Measurements on Cr (Im-3m) find a volume of 11.99 Å³/atom (diffraction). Within AM05, Cr (Im-3m) is found to have a mean atomic volume of 11.1 Å^3/atom.

Sr3ZrHfTiO9 (Amm2) (at 6 GPa) was studied in r2SCAN, where its mean atomic volume equals 13.0 Å^3/atom.

Within PET-OMat-S (machine-learned potential), MoCrAs4 (P2, No. 3) is found to have a mean atomic volume of 18.3 Å^3/atom.

InGaAl2N4 (Pm, No. 6) was studied in MACE-MPA-0 (machine-learned potential), where its mean atomic volume equals 12.2 Å^3/atom.

Ga4AlPAs4 (R3m, No. 160) was studied in GFN1-xTB (tight binding), where its mean atomic volume equals 23.2 Å^3/atom.

Within LDA, RbCd4P3 (R-3m, No. 166) is found to have a mean atomic volume of 23.7 Å^3/atom.

Within SevenNet-0+D3(BJ) (machine-learned potential), ScGaAl2N4 (P-42m, No. 111) is found to have a mean atomic volume of 11.6 Å^3/atom.

YAlPAs (Pmm2, No. 25) (at 1 GPa) was studied in PBE, where its mean atomic volume equals 26.7 Å^3/atom.

NaInCl4 (R-3m) was studied in PBEsol+D3(BJ), where its mean atomic volume equals 22.7 Å^3/atom.

When ScP (Fm-3m) is measured, the volume is 18.74 Å³/atom (diffraction). B1 ScP was studied in SevenNet-l3i5 (machine-learned potential), where its mean atomic volume equals 18.8 Å^3/atom.

Pt2ZnSn (F-43m) was studied in r2SCAN, where its mean atomic volume equals 16.6 Å^3/atom.

Within PBEsol, ordered Ge0.125Si0.875 (R3m, No. 160) is found to have a mean atomic volume of 20.4 Å^3/atom.

Within PBE, GeSi4 (Cm) (+0.5% biaxial strain in the (100) plane) is found to have a mean atomic volume of 21.3 Å^3/atom.

TiMo3N4 (P-6m2, No. 187) (+3% biaxial strain in the (11-20) plane) was studied in PET-MAD-S 1.6 (machine-learned potential), where its mean atomic volume equals 10.4 Å^3/atom.

KBiF4 (Cmmm, No. 65) was studied in RPBE, where its mean atomic volume equals 21.3 Å^3/atom.

Within r²SCAN+D3(BJ), SnSiO4 (Cmmm) (+1.6% biaxial strain in the (001) plane) is found to have a mean atomic volume of 10.0 Å^3/atom.

Within PET-OMat-S (machine-learned potential), Y2Sc3AlN6 (P3m1, No. 156) is found to have a mean atomic volume of 12.1 Å^3/atom.

TiNb4C2N3 (R3m, No. 160) was studied in PBEsol, where its mean atomic volume equals 10.5 Å^3/atom.

In2PAs (P-4m2) was studied in PBEsol, where its mean atomic volume equals 26.6 Å^3/atom.

IrNi5Cu2Al8 (Cmmm, No. 65) was studied in SevenNet-l3i5 (machine-learned potential), where its mean atomic volume equals 12.6 Å^3/atom.

ordered Ge0.5Si0.5O2 (Ima2, No. 46) (at 1.5 GPa) was studied in rigid-ion Morse (force field), where its mean atomic volume equals 16.6 Å^3/atom.

Within PET-OMat-S (machine-learned potential), HfTaSi2 (R-3m, No. 166) is found to have a mean atomic volume of 18.0 Å^3/atom.

CsTlCl2 (P-3m1, No. 164) was studied in PBE, where its mean atomic volume equals 39.2 Å^3/atom.

Within MACE-MPA-0 (machine-learned potential), Ba10InAl10Bi (Pmm2, No. 25) is found to have a mean atomic volume of 32.8 Å^3/atom.